Simulation summary

Task: estimate the PET-MAD-S 1.6 (machine-learned potential) result for Rb2CuAgZn2Se4 in C2/m.
Answer: atomic volume 26.9 Å3/atom

Task: estimate the PBEsol result for TaVB4 in P6/mmm.
Answer: atomic volume 8.4 Å3/atom

Task: estimate the r²SCAN result for BaSrPtBr in P2_1/m.
Answer: atomic volume 32.6 Å3/atom

Task: estimate the PET-OMat-S (machine-learned potential) result for Ca4TiN4 in P-1.
Answer: atomic volume 16.0 Å3/atom
Experiment gives it a volume of 15.77 Å³/atom (diffraction).

Task: estimate the WC result for θ-Al2Cu.
Answer: atomic volume 14.6 Å3/atom
In experiments on it, the volume is 14.96 Å³/atom (diffraction).

Task: estimate the r2SCAN+rVV10 result for MnPd2Ga in Fm-3m.
Answer: atomic volume 14.4 Å3/atom

Q: What does MACE-MPA-0 (machine-learned potential) give for Y3O4I in P4/mmm?
A: The atomic volume is 18.4 Å3/atom.

Task: estimate the optB88-vdW result for LiCuSc2Te4 in I-42m.
Answer: atomic volume 32.1 Å3/atom

Task: estimate the PET-OMAD-S (machine-learned potential) result for YInNb2O8 in P2.
Answer: atomic volume 12.2 Å3/atom

Task: estimate the optB88-vdW result for MoGeSi in C2/c.
Answer: atomic volume 15.0 Å3/atom

Q: What does LDA give for ilmenite-type CaPbO3 in R-3?
A: The atomic volume is 14.1 Å3/atom.

Q: What does HSE06 give for Na2YAgI6 in R3?
A: The atomic volume is 40.3 Å3/atom.

Q: What does HSE06 give for GaB4N3P2 in Cm?
A: The atomic volume is 9.2 Å3/atom.

Task: estimate the r²SCAN result for V4Ni in Fmmm.
Answer: atomic volume 12.7 Å3/atom

Task: estimate the LAK result for MgBeSbH in P3m1.
Answer: atomic volume 16.1 Å3/atom

Task: estimate the PBEsol result for La6MnZnN2 in I4/mmm ((110) in-plane biaxial strain of +2.4%).
Answer: atomic volume 23.8 Å3/atom

Task: estimate the PBEsol result for ZrTi2N3 in R32.
Answer: atomic volume 10.2 Å3/atom

Q: What does r2SCAN+SOC give for V2Al3 in C2/m?
A: The atomic volume is 14.3 Å3/atom.

Task: estimate the r²SCAN result for Ga6P2AsSb3 in P3m1 ([0001] axis strained uniaxially by +3.6%).
Answer: atomic volume 25.5 Å3/atom

Task: estimate the PBEsol result for ScPt2Zn3 in Cmmm.
Answer: atomic volume 15.9 Å3/atom

Q: What does BEEF-vdW give for ScPtGa in P-62m?
A: The atomic volume is 17.8 Å3/atom.

Q: What does PBEsol give for Cd2Hg2SeTe3 in R3m?
A: The atomic volume is 32.8 Å3/atom.

Task: estimate the PBEsol result for InPO4 in F-43m.
Answer: atomic volume 22.4 Å3/atom
When InPO4 (Cmcm) is measured, the volume is 11.75 Å³/atom (diffraction).

Q: What does SCAN0 give for InGa3P3Sb in Pm?
A: The atomic volume is 23.2 Å3/atom.